At the DFT (PBEsol) level, hexagonal MnCoP in P-62m, #189 shows a volume of 10.8 Å3/atom. When MnCoP (Pnma) is measured, the volume is 11.64 Å³/atom (diffraction).
According to DFT (PBE), HfO2 in P42/nmc has a volume of 11.0 Å3/atom. Experimentally, HfO2 (P21/c) has a volume of 11.53 Å³/atom (diffraction).
According to MACE-MPA-0 (machine-learned potential), tetragonal AlBP2 in P-4m2, #115 has a volume of 15.8 Å3/atom.
At the DFT (PBEsol) level, Ta4NbMoC6 in Cm shows a volume of 10.8 Å3/atom.
At the GFN1-xTB (tight binding) level, zinc blende Si0.5Ge0.5 in F-43m, #216 shows a volume of 23.1 Å3/atom.
At the DFT-LDA level, cubic ordered AgBr0.25Cl0.75 in Pm-3m, #221 shows a volume of 20.3 Å3/atom.
At the DFT-LDA level, thortveitite (Sc2Si2O7) shows a volume of 11.1 Å3/atom. Measurements on Sc2Si2O7 (C2/m) find a volume of 11.47 Å³/atom (diffraction).
According to MACE-MPA-0 (machine-learned potential), Zn6GaAl3O12 in Cm has a volume of 11.1 Å3/atom.
At the SevenNet-0 (machine-learned potential) level, monoclinic CdHgZn6Se8 in Cm, #8 shows a volume of 25.2 Å3/atom.
According to DFT (PBEsol), PtPdGe2 in Pmn21 has a volume of 16.0 Å3/atom.
According to non-SCC DFTB (tight binding), beta-SiC has a volume of 10.5 Å3/atom. In the lab, it shows a volume of 10.35 Å³/atom (diffraction).
At the MACE-MPA-0 (machine-learned potential) level, monoclinic In3AlGaN2As3 in Cm, #8 shows a volume of 20.6 Å3/atom.